Calculated properties

When In₃GaAl₄P₈ (#156) is calculated with DFT-PBEsol, the calculated width of the largest electronic gap close to EF is 0.794 eV and the calculated HOMO-LUMO gap is 0.794 eV.
When a neutral zinc antisite on the platinum site (Zn_Pt) in NbRhPtZn (#119) (supercell size: 32 atoms) is calculated with DFT-r2SCAN, the mean outward NN displacement Δr around the defect is -0.011 Å and the maximum atomic displacement in the host lattice is 0.057 Å.
When antimony incorporated on the tin sublattice (Sb_Sn) in Ti₂ZnSn (#123) (1 in every 8 substituted) is calculated with r²SCAN+SOC, the ΔE_sub is -0.1 eV.
We ran DFT-HSE06 on Al₂In₄PAs₅ (#1) and found that its calculated energy band gap is 1.4 eV.
We ran HISS on a GdPdTl(101̄0) slab (#189) (6.7 Å slab) (remark: doubtful: it includes the strain energy of another functional's geometry) and found that its surface energy γ is 1.3 J m-2.
When a neutral missing aluminum atom (v_Al) in a sheet of aluminum oxychloride (AlOCl) (supercell size: 24 atoms) is calculated with HLE17, the largest single-site spin moment (m_max) is 0.865 μB.
When platinum incorporated on the tantalum sublattice (Pt_Ta) in C15 TaCr₂ (1 in every 8 substituted) is calculated with optB88-vdW (remark: doubtful: it includes the strain energy of another functional's geometry), the ΔE_sub is -0.1 eV.
When a (010) slab of La₃Pd₃Ge (slab thickness of about 9 Å, surface indexed in the ordered cell) is calculated with DFT-HSE06, the work function is 3.3 eV.
When a Ni₂CuAl₄(010) slab (#38) (5.5 Å slab) is calculated with r²SCAN+rVV10 (remark: doubtful: the cells may differ in a second way, such as a distortion that only some of them made, so their differences needn't come from the stated change), the work function is 4.2 eV.
We ran optB88-vdW on a neutral missing copper atom (v_Cu) in BaCuZnAl (#160) (supercell size: 32 atoms) and found that its mean density of states in a window of roughly ±0.4 eV centred on EF is 0.578 states/eV per atom.
We ran DFT-PBEsol on the (101̄0) facet of beta1-potassium hexafluorouranate(IV) (11.3 Å slab) (remark: doubtful: the gap is so narrow that the bands may be crossed or inverted) and found that its calculated energy band gap is 0.1 eV.
We ran DFT-HSE06 on the (100) surface of Nb2Si (I4/mcm) (6.1 Å film) and found that its calculated energy band gap is 0.0 eV.
We ran DFT-PBEsol on Mo2CSi (P-6m2) and found that its min. optical phonon freq. at Γ (imag. as negative) is 191.0 cm-1.
We ran TASK on a Cs₂Al₂P₂S(010) slab (#12) (5.9 Å slab) and found that its EA is 1.2 eV.
We ran DFT-r2SCAN on a neutral zinc antisite on the magnesium site (Zn_Mg) in ordered Mg₀.₂₅Zn₀.₇₅O (#65) (supercell size: 32 atoms) and found that its calculated width of the largest electronic gap close to EF is 1.880 eV and its calculated HOMO-LUMO gap is 1.880 eV. When Mg0.25Zn0.75O (alloy, P63mc) is measured, the band gap is 3.83 eV (film, optical absorption).
We ran r²SCAN+rVV10 on MgPd₂Ag₆ (#12) (remark: doubtful: it includes the strain energy of another functional's geometry) and found that its ΔHf is -0.2 eV atom⁻¹.
When Zr₂CoNiSb₂ (#122) is calculated with r²SCAN+rVV10, the mean density of states in a window of roughly ±0.4 eV centred on EF is 0.448 states/eV per atom.
When a neutral Ti vacancy in Ti6Ni7Al16 (Fm-3m) (29-atom cell, from the pure elements) is calculated with MACE-MPA-0 (machine-learned potential), the defect formation enthalpy ΔHf is 2.3 eV.
When a neutral missing selenium atom (v_Se) (site 1 of 5) in a sheet of InGa₅TeSe₅ (vs. pure elements, 36 atoms/cell) is calculated with DFT-r2SCAN, the defect formation enthalpy ΔHf is 2.8 eV.
We ran r²SCAN+D3(BJ)-ATM on a Ba₆NO₃F₂(010) slab (#12) (17.6 Å slab) and found that its work function is 2.3 eV.
When a LiCaSn(112̄0) slab (#187) (7.3 Å slab) is calculated with mBEEF, the work function is 3.6 eV.
We ran DFT-PBEsol on hafnium incorporated on the niobium sublattice (Hf_Nb) in Nb₂PdAl₃ (#194) (1 in every 12 substituted) and found that its mean density of states in a window of roughly ±0.4 eV centred on EF is 0.490 states/eV per atom.
When neutral interstitial xenon (Xeᵢ) in MgIn₂SnO₆ (#146) (vs. pure elements, 40 atoms/cell) is calculated with WC (remark: doubtful: it includes the strain energy of another functional's geometry), the defect formation enthalpy ΔHf is 9.2 eV.
We ran DFT-PBEsol on Cs₂ThCl₆ (#225) and found that its ΔHf is -2.2 eV atom⁻¹. Measurements on Cs2ThCl6 (P-3m1) find a formation enthalpy of -508.7 kcal/mol (298 K, solution calorimetry).
When BaSrNiSbO₆ (#216) is calculated with SCAN, the ΔHf is -2.2 eV atom⁻¹.
We ran DFT-r2SCAN on a neutral missing lanthanum atom (v_La) in La₂YGaN (#123) (supercell size: 30 atoms) and found that its mean density of states in a window of roughly ±0.4 eV centred on EF is 0.520 states/eV per atom.
When an AgAl(001) slab (#11) (13.3 Å slab) is calculated with DFT-HSE06, the calculated energy band gap is 0.0 eV.
When a La₂Cu₃Al(101̄0) slab (#194) (4.8 Å slab) is calculated with vdW-DF2 (remark: doubtful: it includes the strain energy of another functional's geometry), the surface energy γ is 0.9 J m-2.
We ran DFT-HSE06 on a SrReO₃(110) slab (#12) (15.6 Å slab) and found that its EA is 2.3 eV.
We ran optPBE-vdW on platinum incorporated on the copper sublattice (Pt_Cu) (6-fold site) in LaCu₇O₁₂ (#204) (1 in every 14 substituted) and found that its mean density of states in a window of roughly ±0.4 eV centred on EF is 0.492 states/eV per atom.
We ran WC on a neutral missing sodium atom (v_Na) in a sheet of NaAlP₂Se₆ (supercell size: 40 atoms) and found that its work function is 6.0 eV.
We ran WC on neutral interstitial helium (Heᵢ) in HgTl₂SnI₄ (#12) (vs. pure elements, 24 atoms/cell) (remark: doubtful: it includes the strain energy of another functional's geometry) and found that its defect formation enthalpy ΔHf is 0.3 eV.